First-principles data

- Sr2Ca2NiCo3 (Pmm2), superlattice, 1/1 stacking: DFT (r2SCAN) (remark: doubtful: it includes the strain energy of another functional's geometry) ΔEf 0.2 eV per atom
- YTaS4 (P2/m): HSE12s calculated Eg 1.0 eV
- SnSeS (I2_12_12_1), superlattice, 1/1 stacking: DFT (r2SCAN) calculated Eg 2.0 eV [experiment: SnSeS (alloy, P-3m1): band gap 1.59 eV (nanostructure, diffuse reflectance)]
- Cu2CdGeSe2S2 (Fmm2), 1 + 1 superlattice: hybrid DFT (HSE06) V/N 22 Å^3/atom
- cubic perovskite BaNbO3 (Pm-3m): optB88-vdW V/N 14 Å^3/atom [experiment: volume 13.18 Å³/atom (diffraction)]
- Ba2Pt2InSnGe4 (P4mm), superlattice, 2/2 stacking: hybrid DFT (HSE06) V/N 23 Å^3/atom
- Sc4InGaS2 (P-3m1), superlattice, 2/2 stacking: SevenNet-l3i5 (machine-learned potential) V/N 20 Å^3/atom
- OsAl2 (Pnma): HSE12 calculated Eg 0.0 eV
- B1 ZrC: DFT (r2SCAN) calculated density 6.549 g cm⁻³, mean nearest-neighbor separation 2.357 angstrom, cell parameter a 4.713 angstrom, average distance between C and its 6 nearest neighbours 2.357 angstrom [experiment: density 6.51 g/cm³ (cubic, NaCl-type, X-ray density), a = 4.686 Å (NaCl type (B1))]
- Al2SeSBrCl (Pm), superlattice, 2/2 stacking: r2SCAN+D3(BJ) V/N 25 Å^3/atom
- SrS3 (Aea2): PET-MAD-S 1.6 (machine-learned potential) V/N 25 Å^3/atom
- TiIrRh (P2/m), superlattice, 1/1 stacking: DFT (r2SCAN) V/N 14 Å^3/atom
- Gd4BiSbO4 (Pmmn), superlattice, 2/2 stacking: DFT (PBEsol) calculated density 8.542 g cm⁻³, mean nearest-neighbor separation 2.491 angstrom, cell parameter a 3.845 angstrom, lattice parameter b 13.39 angstrom, cell length c 7.732 angstrom, average distance between Bi and its 20 nearest neighbours 3.720 angstrom
- SiGeS4 (I-4), 1 + 1 superlattice: DFT (PBEsol) static relative permittivity 9
- Co4Ag (R-3m): DFT (PBEsol) magnetization M 1.3 μ_B/atom
- MnFe3Co3Pt (Pmm2), superlattice, 1/1 stacking: DFT (PBEsol) ΔEf 0.0 eV per atom
- InCrFCl2 (P4/mmm): CHGNet 0.3.0 (machine-learned potential) V/N 23 Å^3/atom
- Co2PtPdCuSi (Pmm2), superlattice, 3/3 stacking: DFT (PBEsol) ΔEf 0.0 eV per atom
- PdTeSe (P-3m1), superlattice, 2/2 stacking: DFT-LDA electronic DOS in a window of about ±0.4 eV centered on the Fermi energy 0.441 states/eV per atom
- CsRbZn2SbP (P-3m1), 2 + 2 superlattice: PET-OMat-S (machine-learned potential) Voigt–Reuss–Hill shear modulus 17.53 GPa, modulus of elasticity (Hill average) 43.13 GPa, single-crystal elastic constant C11 72.48 GPa, single-crystal elastic constant C12 19.41 GPa, single-crystal elastic constant C13 8.70 GPa, single-crystal elastic constant C33 37.08 GPa
- Sc4Zn2SeS (Amm2), 1 + 1 superlattice: vdW-DF3-opt1 electronic DOS in a window of about ±0.4 eV centered on the Fermi energy 0.679 states/eV per atom
- ZrTiSe2S2 (P2_1/m), superlattice, 2/2 stacking: rVV10 ΔEf -1.4 eV per atom
- SnPbTe2 (P-3m1), superlattice, 3/3 stacking: DFT-LDA electronic DOS in a window of about ±0.4 eV centered on the Fermi energy 0.177 states/eV per atom
- Co2AsTe2, nanosheet: rVV10 calculated Eg 0.0 eV
- Y2PtAl (Amm2): DFT (PBEsol) V/N 23 Å^3/atom
- TiP-type MoC: DFT (PBEsol) cell parameter a 2.892 angstrom, cell length c 11.31 angstrom, calculated density 8.750 g cm⁻³, mean nearest-neighbor separation 2.181 angstrom, average distance between Mo and its 6 nearest neighbours 2.188 angstrom [experiment: a = 2.932, c = 10.97 Å (γ', TiP type, probably stabilised by oxygen or other impurities); MoC (hexagonal): density 8.8 g/cm³ (theoretical (fully dense), approximate)]
- MnCoSi (P6_3/mmc): MACE-MPA-0 (machine-learned potential) V/N 11 Å^3/atom [experiment: MnCoSi (Pnma): volume 12.34 Å³/atom (diffraction)]
- Ni2Cu (P-3m1): DFT (PBEsol) ΔEf 0.0 eV per atom
- MgAgHf2Zr2Pd2 (P4mm), superlattice, 3/3 stacking: DFT (r2SCAN) electronic DOS in a window of about ±0.4 eV centered on the Fermi energy 0.511 states/eV per atom
- BaSrNi2Sn2 (Cm), superlattice, 1/1 stacking: SevenNet-0 (machine-learned potential) V/N 27 Å^3/atom
- BaCaAg4 (Pmmm), superlattice, 1/1 stacking: PBEsol+D3(BJ) (remark: doubtful: it relaxed to a cell whose proportions differ from the given one's by over 8%) ΔEf -0.2 eV per atom
- Al2SeSBr2 (Pm): rev-vdW-DF2 strong-absorption edge at α = 10 × 10⁴ cm⁻¹ 4.094 eV, R(589 nm) 16.20 %, real part of the complex refractive index at 589 nm 2.348, extinction coefficient at 589 nm 0.000, real part of the complex refractive index at 193 nm 2.309, extinction coefficient at 193 nm 1.347